Computed values

At the DFT (r2SCAN) level, triclinic Bi₂GeWO₈ [P1̄] shows a net magnetization of 0.00 μ_B/atom.
According to DFT (r2SCAN), monoclinic Rb₂VSe₃ [C2/m] has an E_f of -1.26 eV/atom.
At the DFT (r2SCAN) level, tetragonal ordered ZnTe₀.₈Se₀.₂ [I4̄] shows a calculated energy band gap of 1.75 eV.
According to hybrid DFT (HSE06), cubic Cs₂NaTlF₆ [Fm3̄m] has a calculated energy band gap of 5.72 eV.
At the DFT-PBEsol level, CaPd5Te2 [I4/mmm] shows a cell volume per atom of 19.6 Å³ per atom.
At the hybrid DFT (HSE06) level, monoclinic Pr₂MgPdO₆ [P2₁/c] (remark: 4f levels left out) shows a calculated direct band gap of 3.42 eV and a bandgap calculated with spin–orbit coupling (SOC) of 3.38 eV.
At the DFT (r2SCAN) level, a tetragonal Nb₅Se₄(001) slab [I4/m] (slab: large) shows a meta-GGA (r2SCAN) adsorption energy for *H of -1.22 eV.
At the DFT (r2SCAN) level, trigonal Ru₃GaGe₂ [P3̄m1] shows a shear modulus G of 77 GPa and a Young's modulus E of 207 GPa.
At the DFT (r2SCAN) level, tetragonal Li₂BaGeS₄ [I4̄2m] shows a cell volume per atom of 22.6 Å³ per atom.
According to r²SCAN+rVV10, monoclinic Bi₁₂Se₁₉ [C2/m] has a cell volume per atom of 28.9 Å³ per atom.
In the lab, Sr3SiO (Pnma) shows a band gap of 0.84 eV (powder, diffuse reflectance). According to hybrid DFT (HSE06), hexagonal Sr₃SiO [P6₃/m] has a calculated direct band gap of 1.55 eV, a bandgap calculated with spin–orbit coupling (SOC) of 1.54 eV, a mass density of 3.92 g/cm3 and a ΔE vs. competing phases of 49 meV per atom.
At the r²SCAN+rVV10 level, tetragonal Ca₃Mg₂RuO₃ [P4/nmm] shows an E_f of -2.02 eV/atom.
At the r²SCAN+rVV10 level, tetragonal LaCo₂B₂ [I4/mmm] shows an E_f of -0.44 eV/atom.
According to r²SCAN+U, monoclinic double perovskite Sr₂CoWO₆ has an overpotential for water oxidation to O₂ of 0.54 V, a ΔG_O* − ΔG_OH* of 1.76 eV, a Gibbs free energy of OH adsorption of -0.12 eV and an abs(ΔG_O* − ΔG_OH* − 1.6 eV) of 0.16 eV.
At the r²SCAN, with a core hole level, triclinic Pb₈Cr₇OsO₃₂ [P1] (element: Os) shows a site-averaged osmium 4f7/2 XPS binding energy calculated with a core hole of 53.55 eV and a range of Os 4f7/2 core-level binding energies across sites of 0.00 eV.
According to DFT (r2SCAN), trigonal Ti₃Cu₁₆O [P3̄] has a compression modulus of 159 GPa.
At the DFT (r2SCAN) level, monoclinic K₅Li₅Tl₂Ba₅Zn₆GeF₃₆ [Cm] shows a mass density of 5.04 g/cm3, a ΔE vs. competing phases of 29 meV per atom and a cohesive energy E_c of 4.30 eV/atom.
At the r²SCAN+rVV10 level, tetragonal Na₂ZrCl₆ [P4₂/mnm] (face: (0 0 1)) shows an average surface energy of the equilibrium crystal shape of 0.22 J m-2, a dominant facet family's share of the equilibrium crystal shape (ECS) area of 46 %, a degree of flatness of the equilibrium particle shape of 1, an elongation of the equilibrium crystal habit of 1.24, an ECS sphericity of 0.92 and a nanoparticle formation energy (size 5 nm) of -2.127 eV/atom.
Experiment gives NbAs (I41md) a bulk modulus of 179.6 GPa (tetragonal, powder, 300 K, high-pressure XRD). At the r²SCAN+rVV10 level, NbAs [I41md] shows a compression modulus of 176 GPa.
According to hybrid DFT (HSE06), hexagonal Ba₂NiSn₃ [P6̄2m] has a calculated energy band gap of 0.00 eV.
According to r²SCAN, for its lowest face, hexagonal Re₄OsC₂ [P6₃/mmc] has a specific surface energy of 3.55 J m-2 and a WF of 4.88 eV.
As measured, Gd2SiO5 (P21/c) has a density of 6.7 g/cm³ (scintillator). At the DFT (r2SCAN) level, monoclinic Gd₂SiO₅ [P2₁/c] shows a mass density of 6.77 g/cm3, a ΔE vs. competing phases of -39 meV per atom and a cohesive energy E_c of 6.93 eV/atom.
At the DFT (r2SCAN) level, triclinic K₂ZnZrSeS₃ [P1] shows an E_f of -1.43 eV/atom.
According to DFT (r2SCAN), the (103) surface of Ti2TcAl [P4/mmm] has a surface energy of 2.40 J m-2.
According to DFT (r2SCAN), a rhombohedral Ba₂Gd₅Sb₃Te₄(0001) slab [R3̄m] has a surface energy of 0.72 J m-2.
At the r²SCAN+U level, Y2Cu2O5 [Pna21] (remark: the magnetic order is undecided) shows a net magnetization of 0.00 μ_B/atom.
At the DFT (r2SCAN) level, monoclinic TiPdAg₂ [P2/m] (remark: the magnetic order is undecided) shows a net magnetization of 0.00 μ_B/atom.
At the r²SCAN+rVV10 level, orthorhombic ZnInAsTe [Pmn2₁] shows a net magnetization of 0.00 μ_B/atom.
At the hybrid DFT (HSE06) level, orthorhombic Lu₂Hf₂O₇ [Ama2] shows an E_f of -3.62 eV/atom.
At the DFT (r2SCAN) level, orthorhombic Sc₃BO₆ [Pnma] shows a mass density of 3.70 g/cm3, a ΔE vs. competing phases of 32 meV per atom and a cohesive energy E_c of 7.06 eV/atom.
According to G₀W₀@r²SCAN (with r²SCAN's spin-orbit coupling added), rhombohedral Y₃O₃(OH)Se [R3̄m] has a calculated spin-orbit-corrected G0W0 minimum direct gap of 3.79 eV and a smallest vertical gap minus band gap by single-shot GW including spin-orbit effects of 0.00 eV.
According to r²SCAN+rVV10, monoclinic HgZn₃Ga₄As₄Te₄ [Pm] has a shear modulus G of 32 GPa and a Young's modulus E of 80 GPa.